Simulation summary

MgN2Si in P3m1, trigonal, neutral missing silicon atom, 36-site supercell, all Δμ = 0 relative to the elemental phases by SevenNet-0 (machine-learned potential) → defect formation energy 6.9 eV
ordered Cd0.5Zn0.5O in P4/mmm, tetragonal by PBE+D3 → density of states within about 0.4 eV of the Fermi level 0.043 states/eV per atom
AlGaInP3 (010) in Cm, monoclinic, 8.0-Å-thick slab by HSE06@PBE → theoretical band gap 2.2 eV
chalcopyrite In0.5Ga0.5P (110), 4.0-Å-thick slab by PBEsol → electron affinity 3.8 eV
MnP-type GePt in Pnma, orthorhombic by PBE → lattice constant a 5.828 Å, lattice constant b 3.744 Å, lattice constant c 6.184 Å, density 13.18 g/cm³, mean distance to the nearest neighbour 2.511 Å, shortest distance between two atoms 2.511 Å [experimental value: a = 5.719, b = 3.697, c = 6.084 Å (diffraction, on the paper's own axes)]
SSeW in C2/m, monoclinic, nanosheet, thickness of 3 layers by r2SCAN+D3(BJ) → cleavage energy 0.5 J/m²
rock-salt SrS in Fm-3m, (001) surface, 12.1 Å film by PBE → electron affinity 2.0 eV
CNTi2 (110) in P4/mmm, tetragonal, 4.3-Å-thick slab by PBE → surface energy 1.5 J/m²
ordered Cd0.75Zn0.25Se0.25S0.75 in Pmm2, orthorhombic, sulfur-site phosphorus (next to 3 Cd and 1 Zn), on 1 of 12 sublattice sites by PET-MAD-S 1.6 (machine-learned potential) → substitution energy 2.1 eV
GeBiSbTe4 in C2/m, sheet, 1 layer by r2SCAN+rVV10 (remark: doubtful: it includes the strain energy of another functional's geometry) → energy of formation -0.1 eV per atom
wurtzite CdSe (11-20) in P63mc, hexagonal, 6.4-Å-thick slab by PBE (remark: doubtful: it includes the strain energy of another functional's geometry) → surface energy 0.3 J/m²
F2H2K2Mg (001) in I4/mmm, tetragonal, 6.6-Å-thick slab by HSE06@PBE → theoretical smallest direct gap 4.762 eV